Computed values

Task: estimate the SevenNet-0 (machine-learned potential) result for K2Li2OI2 (I4/mmm, No. 139) (remark: without LO-TO splitting).
Answer: highest zone-center phonon frequency 699 cm-1

Q: What does PET-MAD-S 1.6 (machine-learned potential) give for Cu2ZnTiS4 (I-42m, No. 121) (remark: without LO-TO splitting)?
A: The highest zone-center phonon frequency is 391 cm-1.

Task: estimate the GGA-PBE result for K2PdC2 (P-3m1) (-1.2% uniaxial strain along [0001]) (remark: without LO-TO splitting).
Answer: highest zone-center phonon frequency 1868 cm-1
Measurements on unstrained K2PdC2 (P-3m1) find a highest zone-centre phonon of 1850 cm⁻¹ (powder, Raman).

Task: estimate the PET-OMat-S (machine-learned potential) result for a 2D sheet of WSSe (-1% biaxial strain in its plane) (remark: without LO-TO splitting).
Answer: highest zone-center phonon frequency 413 cm-1

Q: What does PW91 give for KMgAs (P4/nmm, No. 129) (+1.5% biaxial strain in the (100) plane) (remark: without LO-TO splitting)?
A: The highest zone-center phonon frequency is 301 cm-1.

Task: estimate the PBE+D3 result for rock-salt CsCl (Fm-3m) (remark: without LO-TO splitting).
Answer: highest zone-center phonon frequency 84 cm-1
In experiments on CsCl (Pm-3m), the highest zone-centre phonon is 101 cm⁻¹ (film, far-infrared transmission).

Q: What does PET-OMat-S (machine-learned potential) give for Mg2MoB6 (P6/mmm, No. 191) (remark: without LO-TO splitting)?
A: The highest zone-center phonon frequency is 836 cm-1.

Q: What does SevenNet-l3i5 (machine-learned potential) give for delafossite CuInO2 (+0.8% biaxial strain in the (11-20) plane) (remark: without LO-TO splitting)?
A: The highest zone-center phonon frequency is 604 cm-1.
Measurements on unstrained CuInO2 (3-layer polytype, R-3m) find a highest zone-centre phonon of 678 cm⁻¹ (powder, Raman).

Q: What does PET-OMat-S (machine-learned potential) give for ordered In0.2Al0.8 (R-3m, No. 166) (remark: without LO-TO splitting)?
A: The highest zone-center phonon frequency is 311 cm-1.

Q: What does PET-OMAD-S (machine-learned potential) give for Hg2HfSe4 (I-4, No. 82) (remark: without LO-TO splitting)?
A: The highest zone-center phonon frequency is 228 cm-1.

Q: What does DFT-LDA give for rock-salt ScN (remark: without LO-TO splitting)?
A: The highest zone-center phonon frequency is 317 cm-1.
In the lab, ScN (Fm-3m) shows a highest zone-centre phonon of 340.7 cm⁻¹ (film, spectroscopic ellipsometry).

Q: What does Stillinger-Weber (force field) give for ordered Zn0.5Hg0.5S0.5Te0.5 (Pmm2, No. 25) (remark: without LO-TO splitting)?
A: The highest zone-center phonon frequency is 419 cm-1.

Task: estimate the GGA-PBEsol result for a 2D sheet of ordered InSe0.5S0.5 (+4% uniaxial strain in its plane, at right angles to a shortest lattice vector, other dimensions held) (remark: without LO-TO splitting).
Answer: highest zone-center phonon frequency 278 cm-1

Task: estimate the GFN1-xTB (tight binding) result for 2H-GaAs (-0.75% biaxial strain in the (0001) plane) (remark: without LO-TO splitting).
Answer: highest zone-center phonon frequency 223 cm-1
Measurements on GaAs (P63mc) find a highest zone-centre phonon of 267 cm⁻¹ (nanostructure, Raman scattering at room temperature).

Task: estimate the GGA-PBE result for NbWO4 (Cmmm, No. 65) (+2% biaxial strain in the (001) plane) (remark: without LO-TO splitting).
Answer: highest zone-center phonon frequency 615 cm-1

Task: estimate the EAM (force field) result for PtCu3Al4 (P4/mmm, No. 123) (remark: doubtful: it relaxed to a cell whose proportions differ from the given one's by over 8%; without LO-TO splitting).
Answer: highest zone-center phonon frequency 305 cm-1

Task: estimate the SevenNet-l3i5 (machine-learned potential) result for Ta6AlSi (Pm-3, No. 200) (remark: without LO-TO splitting).
Answer: highest zone-center phonon frequency 297 cm-1

Task: estimate the GGA-PBEsol result for ordered Ge0.25Si0.75 (Pmc21, No. 26) (+6.75% shear strain between [001] and [100]) (remark: without LO-TO splitting).
Answer: highest zone-center phonon frequency 488 cm-1
Experiment gives Ge0.25Si0.75 (diamond-type random alloy, Fd-3m) a highest zone-centre phonon of 502 cm⁻¹ (film, 300 K, Raman scattering).

Task: estimate the MACE-MPA-0 (machine-learned potential) result for NbPtSiP (P4/nmm) (remark: without LO-TO splitting).
Answer: highest zone-center phonon frequency 303 cm-1

Q: What does MACE-MPA-0 (machine-learned potential) give for AlGaSe3 (R32) (remark: without LO-TO splitting)?
A: The highest zone-center phonon frequency is 265 cm-1.

Q: What does PBE+D3(BJ) give for ordered WS0.5Se1.5 (P3m1, No. 156) (-0.5% uniaxial strain along [1-100]) (remark: without LO-TO splitting)?
A: The highest zone-center phonon frequency is 413 cm-1.

Task: estimate the PET-OMat-S (machine-learned potential) result for ordered ZrMo0.5W0.5Fe4 (P3m1, No. 156) (remark: without LO-TO splitting).
Answer: highest zone-center phonon frequency 338 cm-1

Task: estimate the AM05 result for Be (P63/mmc) (-1.6% biaxial strain in the (0001) plane) (remark: doubtful; without LO-TO splitting).
Answer: highest zone-center phonon frequency 820 cm-1

Task: estimate the PET-MAD-S 1.6 (machine-learned potential) result for SrZrN2 (R-3m, No. 166) (-2.4% biaxial strain in the (0001) plane, other dimensions held) (remark: without LO-TO splitting).
Answer: highest zone-center phonon frequency 635 cm-1

Q: What does vdW-DF-C09 give for InGaN2 (P3m1) (remark: without LO-TO splitting)?
A: The highest zone-center phonon frequency is 637 cm-1.

Task: estimate the GGA-PBEsol result for GaAl2N3 (Immm, No. 71) (+0.8% uniaxial strain along [100]) (remark: without LO-TO splitting).
Answer: highest zone-center phonon frequency 637 cm-1

Q: What does PET-OMAD-S (machine-learned potential) give for MoPb2 (P6222, No. 180) (remark: without LO-TO splitting)?
A: The highest zone-center phonon frequency is 158 cm-1.

Q: What does MACE-MPA-0 (machine-learned potential) give for ordered Sn0.25Ge0.25Si0.5O2 (P3m1, No. 156) (remark: without LO-TO splitting)?
A: The highest zone-center phonon frequency is 1121 cm-1.

Task: estimate the r²SCAN result for MgScSe2I (I-4m2, No. 119) (at 1.5 GPa) (remark: without LO-TO splitting).
Answer: highest zone-center phonon frequency 305 cm-1

Q: What does GGA-PBEsol give for InGa2P3 (I-4m2, No. 119) (-3.6% uniaxial strain along [100], other dimensions held) (remark: without LO-TO splitting)?
A: The highest zone-center phonon frequency is 374 cm-1.

Q: What does DFT-LDA give for CsCl-type FeAl (+1.2% biaxial strain in the (001) plane) (remark: without LO-TO splitting)?
A: The highest zone-center phonon frequency is 362 cm-1.

Task: estimate the GGA-PBE result for Mg2PbBiBr3 (P4/mmm) (remark: without LO-TO splitting).
Answer: highest zone-center phonon frequency 221 cm-1